r²SCAN predicts that CoNiSi in Pnma, orthorhombic has a volume per atom of 10.6 Å3/atom.
r²SCAN predicts that calcium magnesium silicide (CaMgSi) in Pnma, orthorhombic has a bulk modulus B_0 of 53 GPa.
PBEsol gives B1 zirconium mononitride a bulk modulus B_0 of 271 GPa. When it is measured, the bulk modulus is 249 GPa (cubic rocksalt).
an optimally tuned hybrid with spin-orbit coupling predicts that CuZn2AlTe4 in I-42m, tetragonal has a calculated band gap E_g of 2.35 eV.
the RPA on formation and cohesion (on r2SCAN's orbitals) predicts that α-aluminium oxide has a RPA energy of formation ΔE_f of -3.41 eV atom⁻¹ and an atomisation energy per atom within the random phase approximation (RPA) of 6.17 eV atom⁻¹. As measured, Al2O3 (R-3c) has a formation enthalpy of -3.4612 eV/atom (α (corundum), 298 K) and a cohesive energy of 731 kcal/mol (corundum).
HSE06 predicts that tantalum orthoborate (TaBO4) in I41/amd, tetragonal has a calculated E_g (direct) of 5.29 eV and a calculated band gap in the presence of spin-orbit coupling of 5.25 eV.
r2SCAN+rVV10 gives Ge3TeSe2 in P3m1, trigonal a bulk modulus B_0 of 40 GPa.
r²SCAN gives Ba(OCN)I in Pnma, orthorhombic a magnetic moment of 0.00 μB per atom.
r²SCAN gives SbP3O9 in Cc a shear elastic modulus of 21 GPa and a Young's modulus of elasticity of 55 GPa.
r2SCAN+rVV10 predicts that Ca2Sb in I4/mmm has a volume per atom of 31.2 Å3/atom. Experiment gives Ca2Sb (I4mm) a volume of 30.04 Å³/atom (diffraction).
r2SCAN+rVV10 predicts that monoclinic Cr3Se4 has a largest atom-resolved magnetic moment of 3.36 Bohr magnetons, a magnetization of 0.85 T, a magnitude of the spin polarisation P at the Fermi energy of 100 % and an energy change from FM to the most stable non-FM ordering of 22 meV per magnetic atom. Measurements on Cr3Se4 (C2/m) find an ordered moment of 3 μB (for Cr, 4.2 K, Cr II site).
r²SCAN predicts that Zn3MnS4 in P3m1 has a bulk modulus B_0 of 73 GPa.